When rhombohedral BaCN2 is calculated with r²SCAN+rVV10, the modulus of rigidity (G) is 8 GPa and the Young's modulus (Y) is 24 GPa.
We ran DFT (r2SCAN) on Ga6Fe6Sc (No. 71) and found that its volume per atom is 13.8 Å3/atom. In the lab, it shows a volume of 13.99 Å³/atom (diffraction).
When BaZn2S3 (Pca21) is calculated with DFT (r2SCAN), the net magnetic moment μ is 0.00 μB/atom.
We ran r²SCAN+rVV10 on AlGeBi (No. 6) and found that its density ρ is 6.78 g/cm^3, its energy above the convex hull of competing phases is 57 meV/atom, its crystal binding energy relative to isolated atoms is 3.39 eV per atom and its Fermi-level density of states is 0.22 per eV per atom.
We ran DFT (r2SCAN) on the (110) surface of L12 Mn3Ge (Pm-3m) and found that its vacuum work function is 4.01 eV.
We ran r²SCAN+rVV10 on Ga3CrTe6 (P2/c) (remark: the magnetic order is undecided) and found that its largest local moment is 3.21 μB, its net magnetization is 0.12 T, its Fermi-level spin polarization magnitude is 57 % and its ferromagnetic stabilization energy relative to the lowest competing magnetic order is 0.0 meV per magnetic atom.
We ran r²SCAN+U on CoNiO3 (No. 146) and found that its volume per atom is 8.8 Å3/atom.
When Sn4Rh4Fe3Ti4 (No. 215) is calculated with DFT (r2SCAN), the modulus of rigidity (G) is 66 GPa and the Young's modulus (Y) is 173 GPa.
We ran DFT (r2SCAN) on Zr2Ti2VMn5Ni2 (Cm) and found that its density ρ is 6.61 g/cm^3, its energy above the convex hull of competing phases is 39 meV/atom, its crystal binding energy relative to isolated atoms is 4.46 eV per atom and its Fermi-level density of states is 0.76 per eV per atom.
We ran DFT (r2SCAN) on NbZrO4 (No. 15) and found that its modulus of rigidity (G) is 68 GPa and its Young's modulus (Y) is 185 GPa.
We ran DFT (r2SCAN) on AlScCu2O4 (No. 15) and found that its calculated direct band gap is 2.53 eV.
When W6HgO18 (No. 26) is calculated with hybrid DFT (HSE06), the calculated bandgap energy is 0.88 eV.
When NiCu4P2 (I4/m) is calculated with r²SCAN+rVV10, the net magnetic moment μ is 0.00 μB/atom.
We ran r²SCAN+rVV10 on MoSnSe5 (No. 1) and found that its volume per atom is 24.8 Å3/atom.
We ran r²SCAN+rVV10 on VLaP2 (No. 216) and found that its density ρ is 5.26 g/cm^3, its energy above the convex hull of competing phases is 235 meV/atom, its crystal binding energy relative to isolated atoms is 5.20 eV per atom and its Fermi-level density of states is 0.54 per eV per atom.
We ran r²SCAN+rVV10 on ZrRhTe4 (No. 194) and found that its volume per atom is 27.9 Å3/atom.
We ran r²SCAN+U on Ti14MgO25 (No. 1) (remark: the magnetic order is undecided) and found that its net magnetic moment μ is 0.00 μB/atom.
When the (100) Bi4In3AgMg surface (No. 215) is calculated with r²SCAN+rVV10, the surface energy σ is 0.42 J/m^2.
When GeSe3 (No. 12) is calculated with r²SCAN+rVV10, the enthalpy of formation is -0.07 eV per atom.
When FeCsO2 (No. 62) is calculated with hybrid DFT (HSE06), the calculated bandgap energy is 4.77 eV.
When AgCuC (No. 146) is calculated with DFT (r2SCAN), the volume per atom is 13.3 Å3/atom.
When Cr3O5 (No. 15) is calculated with r²SCANh, the net magnetic moment μ is 0.00 μB/atom.
When ZrCa2O3 (No. 123) is calculated with DFT (r2SCAN), the volume per atom is 16.0 Å3/atom.
We ran DFT (r2SCAN) on AlMn3B (No. 221) and found that its density ρ is 5.16 g/cm^3, its energy above the convex hull of competing phases is 154 meV/atom, its crystal binding energy relative to isolated atoms is 4.07 eV per atom and its Fermi-level density of states is 0.44 per eV per atom.
We ran r²SCAN+U+rVV10 on Mn6MgLi7Se7Br7 (No. 143) and found that its calculated bandgap energy is 3.18 eV.
We ran a learned potential, on a structure that the potential relaxed and DFT didn't on Sc4FeSi (P4/nmm) and found that its volume of the MLFF-optimized structure without DFT optimization is 20.21 Å3/atom, its MLFF formation energy E_form of the MLFF-optimised structure without DFT re-optimisation is -0.244 eV per atom and its ΔE_MLIP vs. competing phases (MLIP-relaxed, not DFT-relaxed) is 157 meV/atom.
When rock-salt ZnO (Fm-3m) is calculated with r²SCAN+U, the volume per atom is 9.7 Å3/atom. As measured, ZnO (P63mc) has a volume of 11.90 Å³/atom (293 K, diffraction).
We ran DFT (r2SCAN) on Ti3B (No. 31) and found that its net magnetic moment μ is 0.00 μB/atom.
We ran G0W0@r²SCAN, before the exciton on MgNaSiF7 (No. 74) and found that its calculated E_g (G0W0, no excitonic correction) is 13.21 eV.
When Al3Ni2Cu3S8 (No. 1) (double counting: fixed, bands: pbesol, kelvin: 600) is calculated with PBEsol+DMFT at 600 K with a fixed double counting, paramagnetic, the PM-state E_gap (DMFT) is 0.0 eV, the ratio of the DMFT effective mass to the band mass is 1.68, the coefficient of the T-linear electronic heat capacity per formula unit in DMFT is 44.7 mJ/(mol K²), the maximum persistent local magnetic moment along one axis in the paramagnetic state (DMFT) is 0.56 μB and the largest single-axis instantaneous local moment from dynamical mean-field theory is 1.14 μB.
When OsKCs2O6 (No. 113) is calculated with DFT (r2SCAN), the density ρ is 5.25 g/cm^3, the energy above the convex hull of competing phases is 30 meV/atom and the crystal binding energy relative to isolated atoms is 4.16 eV per atom.
When MnSi (No. 221) (treated as non-magnetic) is calculated with DFT (r2SCAN), the density ρ is 6.52 g/cm^3, the crystal binding energy relative to isolated atoms is 4.06 eV per atom and the Fermi-level density of states is 0.898 per eV per atom. As measured, MnSi (cubic, P213) has a density of 5.9 g/cm³.